Li2Mn2O3 (space group I4/mmm)
functional: r2SCAN
remark: the magnetic order is undecided
largest atomic moment: 3.33 μB
magnetisation: 0.00 T
size of the spin polarisation at Fermi level: 0.0 %
lead of parallel spins over the best other order: -4 meV per magnetic atom

CsLi2FeF6 (space group Imm2)
functional: r2SCAN+U
density: 3.61 g/cm³
energy above competing phases: 36 meV/atom

CsAs4O6F (space group P1)
functional: rev-vdW-DF2
formation energy: -1.48 eV per atom

BaMoO3Br2 (space group P3m1)
functional: r2SCAN+rVV10
formation energy: -2.12 eV per atom

K2CaSi4 (space group R3m)
functional: r2SCAN
magnetic moment: 0.00 μB per atom

Th2Ru6BC (space group Fm-3m), no spin
functional: r2SCAN
volume: 15.1 Å³ per atom

Li3FeNbO5 (space group P1)
functional: r2SCAN+U
formation energy: -2.42 eV per atom

manganese chloride (space group P2/m), transition: Curie
functional: r2SCAN+U fit to orders, mean field
mean-field Curie temperature by the fit to orders: 84 K

K2MgCl2F2 (space group I4/mmm)
functional: r2SCAN
electronic permittivity by r2SCAN: 2.34

Cs3Al7O12 (space group R3m)
functional: r2SCAN
volume: 14.4 Å³ per atom

SrTaAsO6 (space group P-6c2)
functional: r2SCAN
formation energy: -2.54 eV per atom

Ca2NiWO6 (space group P21/c)
functional: r2SCAN
magnetic moment: 0.00 μB per atom

SrZnIn (space group P63/mmc)
functional: r2SCAN
volume: 27.5 Å³ per atom

K4PtO4 (space group C2/m)
functional: r2SCAN
density: 4.10 g/cm³
energy above competing phases: -43 meV/atom
cohesive energy: 3.55 eV/atom

Mg2PdF6 (space group P-31m)
functional: r2SCAN+rVV10
computed least direct gap: 2.46 eV

double perovskite Ba2CaMoO6
functional: r2SCANh
volume: 14.7 Å³ per atom
lab value: volume = 14.71 Å³/atom (diffraction)